Calculated properties

SCAN+rVV10 run on CoNi₂Si₄ (R3̄m) finished: average volume per atom = 12.5 Å³ per atom
PBE0 run on Ruddlesden-Popper Ba₄S₁₀Zr₃ (I4/mmm), -1.5% axial strain in the [110] direction finished: average volume per atom = 26.1 Å³ per atom
HSE06+D3 run on BiCl5 (P63/mmc) finished: computed minimum vertical band gap = 1.787 eV
r2SCAN run on Co₂Pb₃Y₃ (C2/m), constrained to the Y₃Co₂Sn₃ lattice finished: mean density of states in a window of roughly ±0.2 eV centred on E_F = 0.625 states/eV per atom
r2SCAN run on Li₄Zn₅ (I4/mmm) finished: computed band-gap energy = 0.00 eV
HSE06 run on B₂Ca₂O₇Si (P4̄2₁m), +2% axial strain in the [100] direction finished: computed band-gap energy = 7.58 eV
HSE06 run on ilmenite lithium metaniobate finished: computed minimum vertical band gap = 5.618 eV, harmonic mean of the directional hole effective masses = 1.676 mₑ; vs observed: LiNbO3 (R3c): smallest direct gap 3.9 eV (single crystal, 298 K, direct transition)
PBEsol run on AlIn₂Se₄ (I4̄), biaxially strained by -0.75% in the (001) plane finished: average volume per atom = 28.2 Å³ per atom
PET-OMAD-S (machine-learned potential) run on Al₄As₄GaSb (Imm2) finished: formation energy per atom = -0.34 eV per atom
HSE06 run on GaInO₃ II finished: computed band-gap energy = 3.30 eV; vs observed: GaInO3 (β-Ga2O3 type, C2/m): band gap 3.3 eV (approximate)
HSE12 run on epsilon-Bi2O3 (Pccn) finished: computed minimum vertical band gap = 3.588 eV; vs observed: Bi2O3 (β, tetragonal, P-421c): band gap 2.58 eV
HSE06 run on CoCu₃ (Cmcm), 90-degree spiral spin configuration finished: net magnetic moment μ = 0.00 μB per atom
PBEsol run on Ba3Sc2Cr2As2O5 (I4/mmm) finished: formation energy per atom = -2.30 eV per atom
r²SCAN+SOC run on Ge₂NZr₆ (P3̄1m), biaxially strained by +2% in the (112̄0) plane finished: mean density of states in a window of roughly ±0.2 eV centred on E_F = 0.791 states/eV per atom
r²SCANh run on Al₃As₄B (Cm), constrained to the Ga₃BAs₄ lattice finished: computed band-gap energy = 1.58 eV
HSE06 run on FeGaNiTi (F4̄3m) (remark: not the ground state; doubtful) finished: net magnetic moment μ = 0.27 μB per atom
HISS run on As₆Ba₃HfZr₂ (C2/m) finished: mean density of states in a window of roughly ±0.4 eV centred on E_F = 0.083 states/eV per atom
r2SCAN run on Ni₅Zn (Cmmm), constrained to the MgNi₅ lattice (remark: doubtful) finished: orbital magnetic moment of the most magnetic element = 0.045 μB
MACE-MPA-0 (machine-learned potential) run on CsS₂Sc (P6₃/mmc) finished: lowest Γ-point phonon frequency excluding acoustic modes (imaginary reported as negative) = 49.28 1/cm
r²SCAN-L run on Lu₂SeSi (R3̄m) finished: average volume per atom = 23.1 Å³ per atom
LDA run on SSeW (P6̄m2) finished: computed band-gap energy = 0.73 eV; vs observed: SSeW (P3m1): optical gap 1.89 eV (film, 1 layer, 4 K, reflectance contrast and photoluminescence)
HSE06 run on SbSO (I4/mmm) (remark: doubtful) finished: computed minimum vertical band gap = 1.342 eV
PBEsol run on Sr4GeSeI2 (P2/m) finished: average volume per atom = 35.2 Å³ per atom
SevenNet-0 (machine-learned potential) run on TiHfMn4 (P-3m1) finished: lowest Γ-point phonon frequency excluding acoustic modes (imaginary reported as negative) = 65.73 1/cm
r2SCAN run on TlInSe (C2/m) finished: formation energy per atom = -0.42 eV per atom
vdW-DF2 run on S₂Se₄SnZr₂ (P3m1) finished: computed minimum vertical band gap = 0.849 eV
revTPSS run on LaGeO2Br (I4mm) finished: formation energy per atom = -2.22 eV per atom
vdW-DF-cx run on Ta₈Te₃ (R3̄m) finished: mean density of states in a window of roughly ±0.4 eV centred on E_F = 0.984 states/eV per atom
PBEsol run on HgPbSTe (R3m) (remark: without LO-TO splitting) finished: highest phonon wavenumber at q = 0 (without LO–TO splitting) = 193 1/cm
optB88-vdW run on AlO₈RbSe₂ (P3̄m1), at p = 8 GPa finished: computed band-gap energy = 3.39 eV
MACE-MPA-0 (machine-learned potential) run on Sc3Ni (Cmcm), -4.5% biaxial strain in the (001) plane finished: average volume per atom = 19.8 Å³ per atom
PBEsol+D3(BJ) run on PbHg2Se2Te (Immm) finished: mean density of states in a window of roughly ±0.2 eV centred on E_F = 0.344 states/eV per atom